Simulation summary

AgAl (P2₁3, cubic), keeping the PdAl lattice by DFT (PBEsol) → N(E) within ~0.2 eV of E_F 0.241 states/eV per atom
AgAl₃ (P6₃/mmc, hexagonal) by DFT (r2SCAN) → N(E) within ~0.2 eV of E_F 0.411 states/eV per atom
BaAlGa (P-6m2) by DFT (PBE) → N(E) within ~0.2 eV of E_F 0.674 states/eV per atom, mean Fermi speed 3.052 10⁵ m/s, Hill shear modulus 24.41 GPa, VRH Young's modulus 59.78 GPa, elastic stiffness constant C11 77.92 GPa, elastic stiffness constant C12 27.32 GPa
LaAuGa (P63/mmc) by DFT (PBEsol) → N(E) within ~0.2 eV of E_F 0.724 states/eV per atom, Hill shear modulus 37.21 GPa, VRH Young's modulus 96.66 GPa, Drude plasma energy ħω_p averaged over directions 4.347 eV, in-plane Drude plasma frequency 3.553 eV, ħω_p,c 5.607 eV
hcp scandium (P6₃/mmc, hexagonal), [0001] axis strained by -4.5%, remaining dimensions unchanged by DFT (r2SCAN) → N(E) within ~0.2 eV of E_F 1.741 states/eV per atom, mean Fermi speed 2.682 10⁵ m/s, Drude plasma energy ħω_p averaged over directions 4.094 eV, in-plane Drude plasma frequency 3.370 eV, ħω_p,c 5.250 eV, bulk resistivity × MFP, directional mean 8.833 10⁻¹⁶ Ω m²
TaSi₂C₃ (P3m1, trigonal) by DFT (r2SCAN) → N(E) within ~0.2 eV of E_F 0.341 states/eV per atom, Drude plasma energy ħω_p averaged over directions 2.678 eV, in-plane Drude plasma frequency 2.603 eV, ħω_p,c 2.822 eV, bulk resistivity × MFP, directional mean 21.43 10⁻¹⁶ Ω m², ab-plane ρ × λ 25.36 10⁻¹⁶ Ω m²
Pt (Fm-3m), +4.5% uniaxial strain along [110] by DFT-LDA → N(E) within ~0.2 eV of E_F 1.611 states/eV per atom, mean Fermi speed 4.632 10⁵ m/s, Drude plasma energy ħω_p averaged over directions 9.176 eV, bulk resistivity × MFP, directional mean 3.553 10⁻¹⁶ Ω m², strain energy per atom 10.69 meV per atom, σ (uniaxial, tension positive) 3.810 GPa; vs observed: unstrained Pt (Fm-3m): plasma energy 5.1 eV
LaAl₂Ge₂ (P3̄m1, trigonal) by DFT (PBE) → N(E) within ~0.2 eV of E_F 0.367 states/eV per atom
WTa₂Pt (P4/mmm, tetragonal) by DFT-LDA → N(E) within ~0.2 eV of E_F 0.782 states/eV per atom, mean Fermi speed 4.069 10⁵ m/s
3R-CaSi2 (R-3m), +2.4% uniaxial strain along [1-100] by DFT-LDA → N(E) within ~0.2 eV of E_F 0.250 states/eV per atom, mean Fermi speed 4.178 10⁵ m/s
TaWMoRu (F4̄3m, cubic) by DFT (r2SCAN) → N(E) within ~0.2 eV of E_F 0.693 states/eV per atom, mean Fermi speed 4.179 10⁵ m/s, Hill shear modulus 124.6 GPa, VRH Young's modulus 326.0 GPa, elastic stiffness constant C11 464.9 GPa, elastic stiffness constant C12 192.7 GPa
rock-salt LaSe (Fm-3m), +1.5% biaxial strain in the (001) plane, other dimensions held by DFT (r2SCAN) → N(E) within ~0.2 eV of E_F 0.588 states/eV per atom, mean Fermi speed 7.002 10⁵ m/s, Drude plasma energy ħω_p averaged over directions 5.528 eV, in-plane Drude plasma frequency 5.467 eV, ħω_p,c 5.649 eV, bulk resistivity × MFP, directional mean 12.09 10⁻¹⁶ Ω m²
LuPd2In (Fm-3m), on the lattice of ScPd2In by DFT (PBEsol) → N(E) within ~0.2 eV of E_F 0.443 states/eV per atom, mean Fermi speed 7.403 10⁵ m/s
ordered W₀.₅Mo₀.₅ (P4/nmm, tetragonal) by DFT (PBE) → N(E) within ~0.2 eV of E_F 0.516 states/eV per atom, mean Fermi speed 5.158 10⁵ m/s
PtCu₃ (Pm3̄m, cubic) by DFT (r2SCAN) (remark: doubtful) → N(E) within ~0.2 eV of E_F 0.413 states/eV per atom, mean Fermi speed 5.681 10⁵ m/s
L12 TiPd₃ by rev-vdW-DF2 → N(E) within ~0.2 eV of E_F 0.591 states/eV per atom, mean Fermi speed 2.071 10⁵ m/s
Sn (P63/mmc) by DFT (PBEsol) → N(E) within ~0.2 eV of E_F 0.051 states/eV per atom, Hill shear modulus 22.24 GPa, VRH Young's modulus 56.79 GPa, elastic stiffness constant C11 74.31 GPa, elastic stiffness constant C12 29.78 GPa, elastic stiffness constant C13 22.50 GPa; vs observed: Sn (I41/amd): Young's modulus 44.3 GPa (298 K, commercially pure); Sn (β-Sn (white), I41/amd): shear modulus 19.9 GPa
α-Ti (P63/mmc) by DFT (r2SCAN) → N(E) within ~0.2 eV of E_F 0.902 states/eV per atom, mean Fermi speed 3.021 10⁵ m/s, Drude plasma energy ħω_p averaged over directions 3.909 eV, in-plane Drude plasma frequency 3.847 eV, ħω_p,c 4.031 eV, bulk resistivity × MFP, directional mean 12.07 10⁻¹⁶ Ω m²; vs observed: plasma energy 2.52 eV (Drude fit by eye to infrared optical constants)
WC-type zirconium monotelluride, [0001] axis strained uniaxially by -1.2% by DFT (PBEsol) (remark: doubtful) → N(E) within ~0.2 eV of E_F 0.158 states/eV per atom
hcp Ru (P63/mmc), at 6 GPa by DFT (PBEsol) → N(E) within ~0.2 eV of E_F 0.746 states/eV per atom, mean Fermi speed 7.155 10⁵ m/s, Hill shear modulus 226.5 GPa, VRH Young's modulus 566.8 GPa, elastic stiffness constant C11 673.5 GPa, elastic stiffness constant C12 231.7 GPa; vs observed: Ru (P63/mmc) at ambient pressure: C12 188 GPa; Ru (hcp, P63/mmc) at ambient pressure: shear modulus 173 GPa, Young's modulus 432 GPa, C11 569.9 GPa (single crystal, 173 K)
ZrW₂ (Fd3̄m, cubic), (110) plane strained biaxially by +0.5% by rev-vdW-DF2 → N(E) within ~0.2 eV of E_F 0.467 states/eV per atom
NaCl-type scandium arsenide, biaxially strained by +2.4% in the (001) plane, cell otherwise fixed by DFT (PBEsol) → N(E) within ~0.2 eV of E_F 0.139 states/eV per atom, Drude plasma energy ħω_p averaged over directions 2.909 eV, in-plane Drude plasma frequency 2.861 eV, ħω_p,c 3.002 eV, bulk resistivity × MFP, directional mean 41.42 10⁻¹⁶ Ω m², ab-plane ρ × λ 42.60 10⁻¹⁶ Ω m²
NbRuRhCu (P4mm, tetragonal) by vdW-DF2 → N(E) within ~0.2 eV of E_F 0.406 states/eV per atom, mean Fermi speed 4.405 10⁵ m/s
cubic lanthanum dihydride by MS2 → N(E) within ~0.2 eV of E_F 0.303 states/eV per atom, mean Fermi speed 5.331 10⁵ m/s